| Crystal | Symmetry | Case | observed | Theory | Calculated band gap [eV] |
|---|---|---|---|---|---|
| Ge2 Sc2 Te5 | P-3m1, #164 | at 2 GPa | - | GLLB-SC | 0.88 |
| stannite Cu2CdGeSe4 | I-42m, #121 | -2.4% biaxial strain in the (001) plane | unstrained Cu2CdGeSe4 (I-42m): band gap = 1.14 eV (powder, external quantum efficiency edge) | LDA | 0.00 |